Calculated properties

crystal & space group & case & functional & remark & result & lab value \\
\hline
Ag2ZnIn2S5 & Cm & (010) surface, 6.0 Å film & optPBE-vdW & - & ionization potential (IP) 5.17 eV & - \\
Ca2Ge3InIr4 & C222 & Co substituting for Ir (site 1 of 3), 1 of 12 replaced & DFT-r2SCAN & - & DOS within ~0.4 eV of EF 0.417 states/eV per atom & - \\
K2AgVS4 & C2/c & neutral V-on-Ag antisite, 32-atom cell & DFT (LDA) & doubtful & calculated largest Eg near the Fermi energy 0.744 eV & - \\
BiHfMg (100) surface & P4/nmm & 10.8 Å thick film & optB88-vdW & - & electron work function 4.07 eV & - \\
CuMo5Nb6 (001) surface & Immm & 6.7 Å thick film & DFT-HSE06 & doubtful: it includes the strain energy of another functional's geometry & surface formation energy 3.04 J m-2 & - \\
Ag2AlCu2 & P3m1 & Au substituting for Cu (site 4 of 4), doped with 25% gold & HISS & - & DOS within ~0.4 eV of EF 0.221 states/eV per atom & - \\
chromium aluminium carbide (11-20) surface & R-3m & 7.0 Å thick film & HSE12s & - & magnetic moment per atom 1.46 μB per atom & - \\
Mn4Ni5Pd & Pmmm & - & WC & - & magnetic moment per atom 1.68 μB per atom & - \\
FeSi2 & Cmce & - & DFT-PBEsol & - & heat of formation -0.56 eV atom⁻¹ & formation enthalpy -81.17 kJ/mol \\
CuGaIrZn (100) surface & I-4m2 & 9.5 Å thick film & r²SCAN+SOC & - & electron work function 4.53 eV & - \\
Ag4Au3 (010) surface & Immm & 4.1 Å thick film & DFT-PBEsol & - & surface formation energy 1.18 J m-2 & - \\
Ag4Cu5 & Cm & Pd substituting for Cu (site 2 of 5), 1 of 20 replaced & DFT-r2SCAN & - & ΔE_sub -0.47 eV & - \\
AlGa2In4O12Sc & P1 & - & DFT-r2SCAN & - & avg. distance from Sc to its 6 NNs 2.139 Å & - \\
CaI6Sr2 & - & Se substituting for I (next to 2 Ca and 1 Sr) in a sheet, 1 of 18 replaced & r²SCAN+rVV10 & - & ionization potential (IP) 6.63 eV & - \\
UPdGa & P-62m & (10-10) surface, 17.6 Å film & DFT-PBEsol & - & calculated band gap 0.00 eV & - \\
BCaNi4 & P6/mmm & Ga substituting for B, 1 of 6 replaced & DFT-HSE06 & doubtful: it includes the strain energy of another functional's geometry & ΔE_sub 1.25 eV & - \\
BaPdSb2 & Cmcm & - & r²SCAN+D3(BJ)+SOC & doubtful: it includes the strain energy of another functional's geometry & heat of formation -0.91 eV atom⁻¹ & - \\
corundum-type diindium trioxide (11-20) surface & - & 5.5 Å thick film & DFT-HSE06 & - & surface formation energy 1.32 J m-2 & - \\
scandium orthoniobate (010) surface & C2/c & 15.7 Å thick film & DFT-PBEsol & doubtful: the cells may differ in a second way, such as a distortion that only some of them made, so their differences needn't come from the stated change & calculated lowest direct band-gap energy E_dir 3.354 eV & bulk ScNbO4 (monoclinic wolframite-type, P2/c): band gap 4.8 eV (powder, UV-vis diffuse reflectance) \\
Ga2Pt2ScZn2 (0001) surface & R-3m & 20.7 Å thick film & LDA (VWN) & - & DOS within ~0.2 eV of EF 0.461 states/eV per atom & - \\
GaPd & P213 & Al substituting for Ga, 1 of 16 replaced & DFT-r2SCAN & - & lattice constant a 4.901 Å; ⟨d⟩ from the doped site to its 13 NNs 2.803 Å; relative change in mean atomic volume -0.180 % & - \\
chalcopyrite CdSnP2 & I-42d & Mn substituting for Cd, 1 in 8 & DFT-HSE06 & doubtful: it includes the strain energy of another functional's geometry & ΔE_sub -0.46 eV & - \\
N2ScY & Pmmm & neutral Sc-site vacancy (site 2 of 2), 24-atom simulation cell, with respect to the elemental phases & MACE-MPA-0+D3(BJ) (machine-learned potential) & - & energy of formation 9.42 eV & - \\
Rh3Ru4Ti & Pmm2 & - & PET-OMat-S (machine-learned potential) & - & average volume per atom 14.1 Å³/atom & - \\